formula & space group & case & observed & theory & result \\
\hline
VRuIrPt & Pmmm & on the lattice of VFeIrPt & - & WC & theoretical band gap 0.00 eV \\
ZnAs2 & P-3m1 & - & ZnAs2 (P21/c): volume 23.29 Å³/atom (diffraction) & optPBE-vdW & volume 20.5 Å³ per atom \\
monoclinic PdTa2S4Se2 & No. 12 & - & - & SCAN+rVV10 & density of states within about 0.4 eV of the Fermi level 0.141 states/eV per atom \\
NbSe2H & R3m & - & - & SevenNet-0+D3(BJ) (machine-learned potential) & volume 18.2 Å³ per atom \\
hexagonal SrPdAs & No. 194 & - & - & MS-B86bl & volume 24.2 Å³ per atom \\
hexagonal Na2Be2PAs & No. 187 & - & - & rSCAN & energy of formation -0.56 eV per atom \\
monoclinic Ag2B2SSe3 & No. 5 & - & - & GGA-PBEsol & volume 17.7 Å³ per atom \\
tetragonal NaAlGeO4 & No. 82 & - & - & r²SCAN+rVV10 & mean electron mass 0.44 electron masses \\